Calculated properties

## AlB2-type MgB2 (space group P6/mmm)
PET-OMAD-S (machine-learned potential) results
remark: without LO-TO splitting
highest Γ-point phonon frequency: 743 1/cm

## monoclinic AsPTe3 (space group C2/m)
PBE+D3(BJ) results
remark: without LO-TO splitting
highest Γ-point phonon frequency: 276 1/cm

## orthorhombic Pd2NiSi6 (space group Immm)
SevenNet-l3i5 (machine-learned potential) results
remark: without LO-TO splitting
highest Γ-point phonon frequency: 336 1/cm

## GeSi5 (space group I-4m2)
DFT (LDA) results
remark: without LO-TO splitting
highest Γ-point phonon frequency: 506 1/cm

## orthorhombic Zr2SiN4 (space group Imma)
PET-OMat-S (machine-learned potential) results
remark: without LO-TO splitting
highest Γ-point phonon frequency: 821 1/cm

## hexagonal SiO2 (space group P6422), biaxial ε∥ = +4.5%, (0001) plane
DFT-PBE results
remark: without LO-TO splitting
highest Γ-point phonon frequency: 1110 1/cm
observed: unstrained SiO2 (P42/mnm): highest zone-centre phonon 966.2 cm⁻¹ (Raman)

## hexagonal NaAuHg (space group P-6m2)
SevenNet-0 (machine-learned potential) results
remark: without LO-TO splitting
highest Γ-point phonon frequency: 125 1/cm

## In2ScAlO4 (space group P-3m1)
SevenNet-0 (machine-learned potential) results
remark: without LO-TO splitting
highest Γ-point phonon frequency: 569 1/cm

## orthorhombic ordered Ta0.5Nb0.5C (space group Pmm2)
PET-OMAD-S (machine-learned potential) results
remark: without LO-TO splitting
highest Γ-point phonon frequency: 543 1/cm

## WS2, sheet, +2% biaxial strain in its plane
PET-MAD-S 1.6 (machine-learned potential) results
remark: without LO-TO splitting
highest Γ-point phonon frequency: 410 1/cm

## anti-Ruddlesden-Popper Ca4Sb2O (space group I4/mmm), -3% biaxial strain in the (001) plane
PBE+D4 results
remark: without LO-TO splitting
highest Γ-point phonon frequency: 420 1/cm

## fluorite-type NiSi2
DFT-PBEsol results
remark: without LO-TO splitting
highest Γ-point phonon frequency: 330 1/cm